Crystal; Space group; System; Theory; Remark; Result; measured
HfZrO4; P-4m2; +2.4% biaxial strain in the (001) plane; DFT-PBEsol; -; ⟨ε_∞⟩ 5.404; -
ordered Zr₀.₅Ti₀.₅O₂; No. 119; +2% biaxial strain in the (001) plane; DFT-r2SCAN; -; "lowest optical phonon frequency at Γ (imaginary shown as negative) -223.3 cm^-1; ⟨ε_∞⟩ 5.116; orientationally averaged refractive index in the long-wavelength limit 2.262; birefringence Δn (n_e − n_o) -0.115"; Zr0.5Ti0.5O2 (Pbcn): refractive index 2.2 (film, at 500 nm)
SrV₂CrO₇; No. 59; -; PBE+U; -; "unit cell dimension a 5.363 Å; b-axis lattice constant 10.68 Å; c lattice constant 5.523 Å"; -
1T-TiSe2; P-3m1; -; r2SCAN+rVV10; -; cell volume per atom 22.0 Å^3/atom; volume 21.80 Å³/atom (diffraction)
Y₂S₂Se; No. 164; -; PBE+D3(BJ); -; lowest optical phonon frequency at Γ (imaginary shown as negative) -38.49 cm^-1; -
rock salt sodium bromide; -; +4.5% biaxial strain in the (001) plane; DFT-PBEsol; without LO-TO splitting; highest Γ-point phonon frequency 161 cm^-1; NaBr (Fm-3m): highest zone-centre phonon 135 cm⁻¹ (film, far-infrared transmission)
Ge2Ga2Se5; P-3m1; -; LDA+SOC; -; N(E) within ~0.2 eV of E_F 0.203 states/eV per atom; -
Ag₃Al₃N₂F₆; No. 115; at 8 GPa; PET-OMAD-S (machine-learned potential); -; cell volume per atom 10.8 Å^3/atom; -
Au; Im-3m; -; optB88-vdW; -; cell volume per atom 17.9 Å^3/atom; Au (Fm-3m): volume 16.96 Å³/atom (diffraction)
CSi₂O₆; No. 21; -; mBJ; doubtful; hole eff. mass (directional harmonic avg.) 3.140 m_e; -
HfZrSn₂S₄Se₄; No. 156; -; LDA (VWN); -; calculated E_g^dir 0.858 eV; -
KScPBr; No. 160; -; DFT-PBE; -; formation energy per atom -1.29 eV atom⁻¹; -
Fe₄PtNi₃; No. 65; -; EAM (force field); -; "Voigt–Reuss–Hill shear modulus 48.08 GPa; Young's modulus (Voigt–Reuss–Hill average) 130.9 GPa"; -
Sc₂In₂AlN₅; No. 160; -; DFT-PBEsol; -; "unit cell dimension a 3.175 Å; c lattice constant 38.44 Å; D_calc 6.182 g cm⁻³; average distance from each atom to its closest neighbor 2.209 Å"; -
HfMoN₂; No. 187; -; DFT (LDA); -; "N(E) within ~0.2 eV of E_F 0.426 states/eV per atom; mean Fermi velocity ⟨v_F⟩ 4.750 10⁵ m/s"; -
KScO₂; No. 166; +1.6% biaxial strain in the (0001) plane; LDA (VWN); -; calculated E_gap 3.50 eV; -